* Mg3WPd12 intermetallic (P4/mmm): HSE calculated energy band gap 0.00 eV
* Cd5ZnS3Te3 (Cm): TPSSh calculated energy band gap 1.41 eV
* MnFe2Al intermetallic (F-43m): r²SCAN (remark: not the ground state) calculated energy band gap 0.00 eV
* ordered Hf0.125Ti0.875O2 (P1), -2% [001] uniaxial strain: HSEsol calculated energy band gap 3.82 eV
* CaO6Cl2 (C2/c): r²SCAN calculated energy band gap 5.33 eV
* MnFePt2Ni4 (Pmm2), +1.6% biaxial strain in the (001) plane: BEEF-vdW calculated energy band gap 0.00 eV
* CS2 (Cmce), at 1 GPa: GW (G₀W₀@r2SCAN) calculated energy band gap 5.42 eV
* AlAsSSe3 (P1), +1.6% [010] uniaxial strain: HISS calculated energy band gap 2.45 eV
* discandium trisulfide (Fddd), at 1 gigapascals: r²SCAN calculated energy band gap 1.32 eV; vs experimental value: Sc2S3 (Fddd) at ambient pressure: band gap = 2.8 eV
* RhSnTe (rhodium tin telluride) (P21/c): SCAN calculated energy band gap 0.22 eV
* Mg3PdAu5Zn3 intermetallic (Imm2), uniaxial [100] strain of +1.5%, laterally clamped: LDA calculated energy band gap 0.00 eV
* C8H6Br4 (P-1), at 8 gigapascals: DD-RSH-CAM+SOC calculated energy band gap 4.42 eV
* BaGa2In2O7 (barium gallium indium oxide) (R32): vdW-DF-cx calculated energy band gap 1.61 eV
* RhZn2Ga intermetallic (P21/m), +1% equibiaxial strain in (001): LDA calculated energy band gap 0.00 eV
* IrCo3Ni2 intermetallic (Amm2): HSE12s (remark: doubtful: the cell isn't fully relaxed) calculated energy band gap 0.00 eV
* MgSc2Ni intermetallic (P4/mmm): LDA calculated energy band gap 0.00 eV
* Rh8Li3ZnGe4 (I4/mmm): HSE calculated energy band gap 0.00 eV
* MgV2O4 (I41/amd), at 2.5 GPa: PBEsol+DMFT calculated energy band gap 0.00 eV
* AuIn2 intermetallic (Pnma), +2% equibiaxial strain in (010): SOGGA11 calculated energy band gap 0.00 eV; vs experimental value: unstrained AuIn2 (Fm-3m): band gap = 0 eV (a metal, no gap)
* Ti3Sn intermetallic (Pm-3m), +2.4% equibiaxial strain in (110), other strain components zero: LDA calculated energy band gap 0.00 eV
* Nb3CrC2N2 (P3m1), alternating spin-up and spin-down (10-10) planes: GGA-PBEsol calculated energy band gap 0.00 eV
* ZnHgS2 (P21/m): B3LYP calculated energy band gap 2.06 eV
* Cs2SnBr4I2 (I4/mmm), on the lattice of Cs2SnCl4I2: HSE calculated energy band gap 1.69 eV; vs experimental value: Cs2SnBr4I2 (alloy, Fm-3m): optical gap = 1.63 eV (film, UV-vis-NIR absorption edge)
* In3GaAs2Sb2 (P3m1): r2SCAN+D3(BJ) calculated energy band gap 0.00 eV